Computed values

Experimentally, NbN (Fm-3m) has a volume of 10.57 Å³/atom (diffraction). LDA gives niobium nitride in Pm3̄m a cell volume per atom of 12.3 A^3/atom. SG4 gives NbTiC₂ in Pmmn (lattice fixed to that of ZrTiC₂) an average DOS within approximately ±0.2 eV of the Fermi level of 0.340 states/eV per atom. PET-OMat-S+D3(BJ) (machine-learned potential) predicts that ordered Mg₀.₇₅Zn₀.₂₅Te in P4̄3m has an energy relative to the composition-weighted average of ZnTe and MgTe in their F4̄3m forms of 12.32 meV per atom. r²SCAN predicts that Sr₂AuAg in P4/mmm has a calculated bandgap energy of 0.00 eV. LDA predicts that CsRbLi₄BiSb in Pmm2 has a formation energy from the elements of -0.61 eV atom⁻¹. r²SCAN predicts that CaAu2Ge2 in I4/mmm (on the lattice of CaPd2Ge2) has a phonon-limited basal-plane resistivity at 300 K of 19.54 μΩ cm, a phonon-induced electrical resistivity in the c direction at 300 K of 11.05 μΩ cm, a λ of 0.463 and an electron MFP at 300 K of 9.594 nm. PBEsol+DMFT predicts that SrRuNiO₆ in P312 has a largest local d moment surviving at long times in the paramagnet of 1.393 μB and an instantaneous d-shell moment (maximum over sites) of 2.073 μB. PBEsol+DMFT predicts that Mn6N in P-31m (+1.6% biaxial strain in the (0001) plane, other dimensions held) has a largest local d moment surviving at long times in the paramagnet of 0.722 μB, an instantaneous d-shell moment (maximum over sites) of 2.228 μB and a quasi-particle mass in units of the bare band mass of 1.930. r²SCAN gives vacancy-ordered double perovskite cesium hexachlorostannate a formation energy from the elements of -1.78 eV atom⁻¹. r²SCAN gives SnHgS₂ in P3̄m1 a cell volume per atom of 26.7 A^3/atom. rSCAN predicts that TaWRu₃Co₃ in P4mm has a formation energy from the elements of -0.02 eV atom⁻¹. r²SCAN predicts that SrWS4 in I41/a has a calculated direct gap E_g,dir of 1.505 eV. MACE-MPA-0 (machine-learned potential) predicts that ordered Cd₀.₂₅Hg₀.₂₅Zn₀.₅Se in P4̄2m ([110]–[001] shear strain: +1.5%) has a wavenumber of the lowest-lying optical phonon at the Brillouin zone centre (negative if imaginary) of 29.49 1/cm. HSEsol predicts that Pb4O2F2IBr in Cmm2 has a calculated bandgap energy of 2.85 eV. OFR2 predicts that δ-AuSn has an average DOS within approximately ±0.2 eV of the Fermi level of 0.327 states/eV per atom and a ⟨v_F⟩ of 11.53 10⁵ m/s. PBEsol gives Sc2AlGaN4 in C2/m (-1.2% biaxial strain in the (001) plane) a ΔE vs. the undeformed cell of 3.777 meV per atom and a mean in-plane stress (negative in compression) of -5.192 GPa.